- RuSn4 (space group P3121): r2SCAN meta-GGA volume 23.1 Å3/atom
- CsHoSe2 (space group R-3m): r2SCAN meta-GGA volume 32.4 Å3/atom
- ordered Sn0.8Ge0.2Te (space group I4/mmm), +1.5% uniaxial strain along [001]: r2SCAN meta-GGA volume 31.7 Å3/atom
- WTl2Br6 (space group Fm-3m): r2SCAN meta-GGA volume 30.7 Å3/atom
- ordered In0.5Ga0.5P (space group P3m1): DFT-LDA volume 22.3 Å3/atom
- C5H3I2N (space group Fmm2), +0.75% uniaxial strain along [100]: rVV10 volume 15.9 Å3/atom; vs observed: unstrained C5H3I2N (Fmm2): volume = 16.30 Å³/atom (148 K, diffraction)
- Ga3InP2Sb2 (space group Cmm2): GGA-PBEsol volume 25.5 Å3/atom
- BiAlS2 (space group P2/c): GGA-PBEsol volume 21.6 Å3/atom
- HgAl2Po4 (space group I-4), +2% biaxial strain in the (001) plane: PET-MAD-S 1.6+D3(BJ) (machine-learned potential) volume 35.3 Å3/atom
- MgRbAs (space group P4/nmm): PET-OMAD-S (machine-learned potential) volume 28.1 Å3/atom
- Cu5Ge (space group R32): r2SCAN meta-GGA volume 12.0 Å3/atom
- C6H6N2O4S (space group Cc): rVV10 volume 10.1 Å3/atom; vs observed: volume = 10.65 Å³/atom (291 K, diffraction)
- Pb4SSe2Te (space group P4/mmm): DFT-LDA volume 28.0 Å3/atom
- Fe2Co5Ni5 (space group C2/m), -0.5% biaxial strain in the (010) plane: EAM (force field) volume 11.1 Å3/atom
- ordered InP0.2As0.8 (space group R-3m): PET-OMAD-S (machine-learned potential) volume 22.2 Å3/atom
- K6O2ClBr (space group Cmmm): MACE-MPA-0 (machine-learned potential) volume 28.5 Å3/atom